{"compound": "Hf2O8TiZr", "space_group": "P-42m, tetragonal", "method": "PBE", "volume [Å³ per atom]": 10.9}
{"compound": "BiClFe", "space_group": "Pmn21, orthorhombic", "method": "PBEsol", "volume [Å³ per atom]": 20.9}
{"compound": "InGaY2N4", "space_group": "P-42m", "method": "PBEsol", "volume [Å³ per atom]": 15.7}
{"compound": "ordered W0.5Mo0.5", "space_group": "Cmmm, orthorhombic", "method": "r2SCAN", "volume [Å³ per atom]": 15.8}
{"compound": "Ge2SbScTe5", "space_group": "P3m1, trigonal", "method": "rev-vdW-DF2", "volume [Å³ per atom]": 29.2}
{"compound": "C4Hf3Nb", "space_group": "Pm-3m, cubic", "system": "under 8 GPa pressure", "method": "r2SCAN", "volume [Å³ per atom]": 11.8}
{"compound": "C5NbTa2W2", "space_group": "R-3m, rhombohedral", "system": "(0001) plane strained biaxially by +1.5%", "method": "PBEsol", "volume [Å³ per atom]": 10.9}
{"compound": "Pb3Y", "space_group": "Pm-3m, cubic", "system": "under 10 GPa pressure", "method": "PET-OMAD-S (machine-learned potential)", "volume [Å³ per atom]": 24.4, "experiment": "Pb3Y (Pm-3m) at ambient pressure: volume 28.05 Å³/atom (diffraction)"}
{"compound": "B11 AgTi", "space_group": "P4/nmm, tetragonal", "method": "r2SCAN", "volume [Å³ per atom]": 17.2, "experiment": "AgTi (P4/mmm): volume 17.17 Å³/atom (diffraction)"}
{"compound": "AlGaN4Sc2", "space_group": "R3m, rhombohedral", "system": "under 3 GPa pressure", "method": "PBE", "volume [Å³ per atom]": 10.2}
{"compound": "anti-CdCl2-type Cs2O", "space_group": "R-3m", "method": "AM05", "volume [Å³ per atom]": 35.7, "experiment": "volume 33.10 Å³/atom (diffraction)"}
{"compound": "AsCaFe2P", "space_group": "I4mm, tetragonal", "system": "ε_[100] = -1%, uniaxial", "method": "MACE-MPA-0 (machine-learned potential)", "volume [Å³ per atom]": 15.3}
{"compound": "BiNiO3", "space_group": "R3c", "system": "+1.6% biaxial strain in the (0001) plane", "method": "revPBE", "volume [Å³ per atom]": 12.1}
{"compound": "BiLi2NbO6", "space_group": "P4/m, tetragonal", "method": "r2SCAN", "volume [Å³ per atom]": 12.0}
{"compound": "BiGaRu3Y", "space_group": "P-6m2, hexagonal", "method": "PBEsol", "volume [Å³ per atom]": 18.5}
{"compound": "AgCl6Rb2Sc", "space_group": "P4/mmm, tetragonal", "system": "ε_[110] = +3%, uniaxial", "method": "PBEsol", "volume [Å³ per atom]": 27.7}
{"compound": "rock-salt SSc", "space_group": "Fm-3m, cubic", "method": "PW91", "volume [Å³ per atom]": 17.8, "experiment": "volume 17.23 Å³/atom (diffraction)"}
{"compound": "AlB5P6", "space_group": "Amm2, orthorhombic", "system": "under 6 GPa pressure", "method": "LDA", "volume [Å³ per atom]": 14.3}
{"compound": "α-OSn", "space_group": "P4/nmm, tetragonal", "system": "(100) plane strained biaxially by -1.6%", "method": "PBE+D3(BJ)", "volume [Å³ per atom]": 17.2, "experiment": "unstrained OSn (P4/nmm): volume 17.48 Å³/atom (diffraction)"}
{"compound": "Ge2SiC", "space_group": "P3m1", "system": "+3% biaxial strain in the (0001) plane", "method": "LDA", "volume [Å³ per atom]": 16.8}
{"compound": "C6MoTa2V3", "space_group": "P3m1, trigonal", "method": "PBEsol", "volume [Å³ per atom]": 9.8}
{"compound": "L12 Al3Ti", "space_group": "Pm-3m, cubic", "method": "r2SCAN", "volume [Å³ per atom]": 15.5}
{"compound": "CN3Nb3Zr", "space_group": "Pm, monoclinic", "method": "CHGNet 0.3.0 (machine-learned potential)", "volume [Å³ per atom]": 11.4}
{"compound": "B2 PdAl", "space_group": "Pm-3m", "system": "+1% biaxial strain in the (110) plane", "method": "MEAM (force field)", "volume [Å³ per atom]": 13.4}
{"compound": "L12 MnPt3", "space_group": "Pm-3m", "method": "PBE", "volume [Å³ per atom]": 15.1, "experiment": "volume 14.80 Å³/atom (diffraction)"}
{"compound": "KCd4P3", "space_group": "R-3m", "method": "PBEsol+D3(BJ)", "volume [Å³ per atom]": 22.6, "experiment": "volume 24.20 Å³/atom (200 K, diffraction)"}
{"compound": "half-Heusler NiSiTi", "method": "PBE", "volume [Å³ per atom]": 14.5, "experiment": "NiSiTi (Pnma): volume 13.19 Å³/atom (diffraction)"}
{"compound": "AgCuGa", "space_group": "I4mm", "method": "PBE", "volume [Å³ per atom]": 15.4}
{"compound": "Pt3Ni3Sn2", "space_group": "P-4m2", "system": "-0.8% uniaxial strain along [110]", "method": "PBEsol", "volume [Å³ per atom]": 14.3}
{"compound": "MoSTe3V", "space_group": "P3m1, trigonal", "method": "PBE+D3(BJ)", "volume [Å³ per atom]": 22.0}
{"compound": "Hf2O6RbSc", "space_group": "Amm2, orthorhombic", "method": "MACE-MPA-0+D3(BJ) (machine-learned potential)", "volume [Å³ per atom]": 14.0}
{"compound": "ordered Hf0.25Ti0.75Si", "space_group": "Pmmm, orthorhombic", "method": "LDA", "volume [Å³ per atom]": 14.5}